HSE06@PBE gives the (101) surface of reidite (ZrSiO4) in I41/a (12.9 Å film) an ionization potential of 7.17 eV.
DFT (PBEsol) gives In<sub>3</sub>Ga<sub>2</sub>As<sub>3</sub>Sb<sub>2</sub> in R3m, No. 160 an elastic constant C44 of 23.14 GPa, a Poisson's ratio (Hill average) of 0.291, a Vickers hardness (empirical estimate) of 3.872 GPa, a longitudinal speed of sound in a polycrystal of 3.953 km/s, a transverse speed of sound in a polycrystal of 2.148 km/s and an elastic Debye temperature of 233.7 K.
DFT (PBEsol) predicts that the (100) face of CaIn in I4/mmm, No. 139 (7.3 Å film) has a calculated band gap of 0.00 eV.
SevenNet-l3i5 (machine-learned potential) gives GeCSi<sub>2</sub>O<sub>8</sub> in P3, No. 143 (remark: doubtful: the cell and its end members may not have kept one structure) an energy of mixing from GeSiO4 and CSiO4 in the P321 structure of -71.19 meV/atom.
In experiments on MoSSe (P3m1), the optical gap is 1.78 eV (film, 1 layer, 0 K, photoluminescence of the neutral exciton). revTPSS gives an isolated sheet of 3R-MoSSe (4 layers) a calculated band gap of 0.00 eV.
PET-OMat-S (machine-learned potential) predicts that SnPtSe<sub>4</sub> in Imma, No. 74 (remark: without LO-TO splitting) has a highest zone-center phonon frequency of 220 cm⁻¹.
DFT (PBEsol) gives NiCuSb<sub>2</sub> in P-3m1, No. 164 a density of states within about 0.4 eV of the Fermi level of 0.394 states/eV per atom.
DFT (PBE) gives a N<sub>O</sub> center (site 2 of 2) in SbNiO<sub>3</sub> in R3, No. 146 (1 in 24) a lattice constant a of 5.333 Å, a lattice constant c of 14.54 Å, a mean distance from the doped site to its 4 nearest neighbours of 2.072 Å and a change in volume per atom of -0.517 %.